Calculated properties

According to rev-vdW-DF2, a neutral vacancy on the Se sublattice (site 2 of 4) in MoWSe4 in P-3m1 (36-atom cell) has a calculated maximum gap around the Fermi energy of 0.698 eV and a calculated HOMO-LUMO gap of 0.698 eV. In experiments on Mo0.5W0.5Se2 (monolayer, P63/mmc), the optical gap is 1.65 eV (monolayer, 12 K, photoluminescence).

According to LDA, a neutral H interstitial in InGaS2 in P-6m2 (32-atom cell) (remark: doubtful) has a calculated maximum gap around the Fermi energy of 0.539 eV.

According to HSE06@PBE, a neutral Zn interstitial in Zn5SSe4 in Cm (30-atom cell) has a calculated maximum gap around the Fermi energy of 1.327 eV and a calculated HOMO-LUMO gap of 0.910 eV. In the lab, ZnS0.2Se0.8 (P63mc) shows a band gap of 2.84 eV (nanostructure, UV-vis absorption edge).

At the PBE level, a neutral vacancy on the N sublattice (site 2 of 3) in YSc4N5 in R-3m (30-atom cell) shows a calculated maximum gap around the Fermi energy of 0.495 eV and a calculated HOMO-LUMO gap of 0.000 eV.

At the HSE03 level, Y2AlN3 in R3 shows a calculated maximum gap around the Fermi energy of 3.412 eV and a calculated HOMO-LUMO gap of 3.412 eV.

At the r²SCAN level, a neutral vacancy on the Sc sublattice (site 2 of 2) in Sc3InN4 in Cmmm (32-atom cell) (remark: doubtful: the moment doesn't fit the electron count, so bands are partly filled on this k-mesh) shows a calculated maximum gap around the Fermi energy of 0.697 eV and a calculated HOMO-LUMO gap of 0.000 eV.

At the PBE+D3 level, MgCdSSe in P3m1 shows a calculated maximum gap around the Fermi energy of 1.745 eV and a calculated HOMO-LUMO gap of 1.745 eV.

According to PBE, KPd2O3 in R-3m has a calculated maximum gap around the Fermi energy of 0.339 eV and a calculated HOMO-LUMO gap of 0.339 eV.

At the PBEsol0 level, neutral antisite Ga on the In sublattice (site 1 of 4) in In2GaP3 in P3m1 (36-atom cell) shows a calculated maximum gap around the Fermi energy of 2.059 eV and a calculated HOMO-LUMO gap of 2.059 eV.

According to HSE06@PBE, Ge2SiN4 in P21/m has a calculated maximum gap around the Fermi energy of 4.130 eV and a calculated HOMO-LUMO gap of 4.130 eV.

At the r2SCAN0 level, neutral antisite Ge on the Si sublattice (site 1 of 6) in Ge5Si3 in Cm (32-atom cell) shows a calculated maximum gap around the Fermi energy of 1.457 eV and a calculated HOMO-LUMO gap of 1.457 eV.

At the PBEsol level, Co substituting for Si (site 4 of 5) in SnSi13 in R3 (1 in 26) shows a calculated maximum gap around the Fermi energy of 0.212 eV and a calculated HOMO-LUMO gap of 0.000 eV.